| crystal | symmetry | case | measured | method | remark | result |
|---|---|---|---|---|---|---|
| Ga₇InLi₈Te₁₆ | P2, #3 | - | - | r2SCAN+rVV10 | - | E_form -0.7 eV per atom |
| Rb₂SnTe₃ | P-1, #2 | temperature: 300 | - | Boltzmann equation in PET-MAD, on a structure that the potential relaxed and DFT didn't | - | directionally averaged lattice contribution to the thermal conductivity at 300 K (MLFF + BTE) 0.33 W/m-K; largest principal value of the lattice thermal conductivity tensor at 300 K (machine learning interatomic potential, phonon BTE) 0.41 W/m-K; LTC in the most thermally resistive direction at 300 K from the phonon Boltzmann equation with MLIP force constants 0.21 W/m-K; κL,max/κL,min at 300 K (MLIP, BTE) 1.92; MLIP-BTE average κ_lat at 300 K with no isotope scattering 0.33 W/m-K; phonon ⟨Γ/ω⟩ at 300 K (MLIP, BTE) 6.58 % |
| Li₂NiO₄Pd | P2/m, #10 | - | - | r2SCAN+U | - | density 5.51 g/cc |
| As₃GeNb | R3m, #160 | - | - | DFT-HSE06 | - | volume 22 Å³ per atom |
| As₂BeSi | P-4m2, #115 | - | - | DFT-r2SCAN | - | E_form -0.3 eV per atom |
| Cs2NiO4 | Pnma | (210) surface, no spin | - | r2SCAN+U | may be polar | E_surf 0.3 J/m2 |
| ZnSi3P2 | I-4m2 | temperature: 300, grain: 20 | - | DFT-r2SCAN | - | κL along the highest-κ direction at 300 K (r2SCAN, BTE) 45.58 W/m-K; isotopically pure average lattice thermal conductivity at 300 K (r2SCAN, BTE) 41.77 W/m-K; τ_4ph⁻¹/τ_tot⁻¹ for heat-carrying modes (r2SCAN-BTE, T = 300 K) 6.9 %; phonon mean-free-path at a normalised accumulated thermal conductivity of 0.5 at 300 K (Peierls–Boltzmann equation, r²SCAN) 412.0 nm; r2SCAN-BTE κl ∥ a at 300 K 45.58 W/m-K; r2SCAN lattice thermal conductivity κL in the b direction at 300 K from the phonon Boltzmann equation 45.58 W/m-K |
| IrPS | Pmn21 | temperature: 300 | - | Boltzmann equation in r2SCAN | - | lattice thermal conductivity (κxx + κyy + κzz)/3 at 300 K in r2SCAN 55.3 W/m-K; worst-direction phonon thermal conductivity kph at 300 K (Boltzmann transport, r2SCAN) 39.43 W/m-K; κL anisotropy (max/min) at 300 K from the r²SCAN phonon BTE 1.87; mean ratio of phonon line width to phonon frequency at 300 K (DFT-BTE, r2SCAN) 0.24 %; off-diagonal share of the lattice thermal conductivity at 300 K from r2SCAN Boltzmann transport 0.05 % |
| cadmium diarsenide (CdAs₂) | I4₁22, #98 | - | electronic permittivity 10 (high-frequency reflectivity) | DFT-r2SCAN | - | high-frequency dielectric constant ε∞ (r2SCAN) 12.44 |
| B1 yttrium(III) nitride | - | - | - | DFT-HSE06 | - | net magnetic moment μ 0.0 μB/atom |
| AlBBe₃Fe | R3m, #160 | - | - | DFT-r2SCAN | - | density 4.11 g/cc |
| InPS₂Se₂ | C2, #5 | - | - | DFT-r2SCAN | - | high-frequency dielectric constant ε∞ (r2SCAN) 5.95 |
| HfGe | Cmcm | - | - | DFT-r2SCAN | - | phonon-limited resistivity at 300 K along the most conductive direction (r2SCAN) 23.30 μΩ cm; ratio of the largest to the smallest principal resistivity calculated with r2SCAN 1.38; phonon contribution to the resistivity at 77 K (Ziman formula, r2SCAN meta-GGA) 4.60 μΩ cm; temperature coefficient of resistivity (TCR) due to electron-phonon scattering at 300 K, calculated with r2SCAN 0.357 % per K; electron transport lifetime τtr at 300 K (Drude model, r2SCAN) 12.9 fs; intraband plasma energy at the r2SCAN level 3.78 eV |
| MgO₆Rh₂Ti | R3, #146 | - | - | PBEsol, Reuss's bound at 300 K | - | Reuss lower bound on the bulk modulus at T = 300 K from GGA-PBEsol 206.0 GPa |
| zinc telluride (ZnTe) | P6₄22, #181 | - | ZnTe (F-43m): bulk modulus 51 GPa | r2SCAN+rVV10 | - | B0 57 GPa |
| N₆Y₂Zr₃ | C2/m, #12 | - | - | an independent-particle absorption spectrum (r2SCAN, shifted to HSE06's gap) | - | calculated optical absorption edge minus bandgap 0.62 eV; refractive-index anisotropy at 589 nm 0.313; refractive index n (λ = 589 nm) 3.39 |
| GeKMgNaO₄ | Pca2₁, #29 | - | - | DFT-HSE06 | - | calculated band-gap energy 5.4 eV |
| As₂CuLi | Pna2₁, #33 | temperature: 900, bands: hse06, carriers: electrons, doping: 19 | - | r2SCAN's bands fitted to HSE06's (with spin-orbit coupling) | - | HSE06 band gap of the underlying bands, including spin–orbit coupling 0.82 eV |
| layered perovskite distrontium titanate(001) surface | - | - | - | DFT-r2SCAN | - | E_surf 0.8 J/m2 |
| tetragonal thallium indium telluride | I4/mcm, #140 | - | bulk modulus 19.4 GPa (tetragonal TlSe-type (B37), powder, high-pressure synchrotron XRD) | r2SCAN+rVV10 | - | B0 27 GPa |
| CuAl3Sb2Te2 | Pmc21 | - | - | DFT-r2SCAN | - | shear modulus 29 GPa; Young modulus 74 GPa |
| AsCV₂ | P6₃/mmc, #194 | spin-orbit: if heavy | - | DFT-r2SCAN | - | minimum over directions of the phonon-limited resistivity ρ at 300 K (r2SCAN, with SOC correction if any) 22.08 μΩ cm; ρ_max/ρ_min over directions (r2SCAN, SOC-corrected where applicable) 1.58; Ziman resistivity ρe-ph at T = 77 K 2.05 μΩ cm; d ln ρe-ph/dT at T = 300 K (r2SCAN, SOC-corrected where applicable) 0.439 % per K; Drude relaxation time at 300 K (r2SCAN, with any spin-orbit correction) 10.0 fs; Drude plasma energy at the r2SCAN level, with any correction for the spin-orbit interaction 4.10 eV |
| Ho3Mn2Cu7 | R-3m | - | - | revTPSS | 4f moments left out | max. atomic moment 3.17 Bohr magnetons; μ_0M_s 0.39 T; abs(P(EF)) 27 %; energy gain of the FM state over the most stable alternative spin configuration 13 meV per magnetic atom |
| Na₇SSeY | P3m1, #156 | - | - | DFT-r2SCAN | - | volume 34 Å³ per atom |